Computed values

Within PBE, wurtzite CdSe (P63mc) is found to have a lowest optical phonon at the zone centre (negative if imaginary) of 34.66 cm⁻¹.

ZrSiO4 (Cmmm) was studied in PET-OMat-S+D3(BJ) (machine-learned potential), where its lowest optical phonon at the zone centre (negative if imaginary) equals 121.5 cm⁻¹.

Within MACE-MPA-0 (machine-learned potential), La7Co3 (P63mc) is found to have a lowest optical phonon at the zone centre (negative if imaginary) of 12.19 cm⁻¹.

Sr2BiH (P4/mmm) was studied in PET-MAD-S 1.6 (machine-learned potential), where its lowest optical phonon at the zone centre (negative if imaginary) equals 49.64 cm⁻¹.

Within PBE, RuNiAl2 (P4/mmm) (-3% biaxial strain in the (001) plane) is found to have a lowest optical phonon at the zone centre (negative if imaginary) of 177.3 cm⁻¹.

ordered Si0.25Ge0.75 (P-4m2) (+3.6% biaxial strain in the (001) plane) was studied in PBEsol, where its lowest optical phonon at the zone centre (negative if imaginary) equals 83.39 cm⁻¹.

ordered Rb0.5Li0.5TaO3 (Amm2) was studied in SevenNet-0 (machine-learned potential), where its lowest optical phonon at the zone centre (negative if imaginary) equals -178.2 cm⁻¹.

Within PET-OMAD-S (machine-learned potential), B2NP (R3m) (-0.75% biaxial strain in the (0001) plane) is found to have a lowest optical phonon at the zone centre (negative if imaginary) of 284.2 cm⁻¹.

InGa3Te4 (P3m1) was studied in PET-MAD-S 1.6+D3(BJ) (machine-learned potential), where its lowest optical phonon at the zone centre (negative if imaginary) equals 18.94 cm⁻¹.

Au2S (Pn-3m) was studied in AM05, where its lowest optical phonon at the zone centre (negative if imaginary) equals 24.11 cm⁻¹.

Within PET-OMat-S (machine-learned potential), HfTaCo6Al4 (Pmm2) is found to have a lowest optical phonon at the zone centre (negative if imaginary) of 101.6 cm⁻¹.

wurtzite BN (+1% biaxial strain in the (10-10) plane) was studied in PBEsol, where its lowest optical phonon at the zone centre (negative if imaginary) equals 466.0 cm⁻¹, its mean electronic relative permittivity equals 4.656 and its long-wavelength refractive index (mean over directions) equals 2.158. Measurements on unstrained BN (F-43m) find an electronic permittivity of 4.46. Measurements on unstrained BN (phase not stated) find a refractive index of 2.117 (at 589 nm, cation coordination 4, mean if anisotropic).

MoWS4 (P-6m2) (+2% biaxial strain in the (0001) plane, other dimensions held) was studied in GFN1-xTB (tight binding) (remark: doubtful: it relaxed to a cell whose proportions differ from the given one's by over 8%), where its lowest optical phonon at the zone centre (negative if imaginary) equals 20.67 cm⁻¹.

ThCN (C2/m) was studied in PBEsol, where its lowest optical phonon at the zone centre (negative if imaginary) equals 93.72 cm⁻¹, its mean electronic relative permittivity equals 7.543 and its long-wavelength refractive index (mean over directions) equals 2.746.

Within PET-MAD-S 1.6+D3(BJ) (machine-learned potential), a 2D sheet of AlGa5Se6 (-1.5% biaxial strain in its plane) is found to have a lowest optical phonon at the zone centre (negative if imaginary) of 54.60 cm⁻¹.

Within SevenNet-l3i5 (machine-learned potential), ZrGeSiS6 (P2) is found to have a lowest optical phonon at the zone centre (negative if imaginary) of -63.80 cm⁻¹.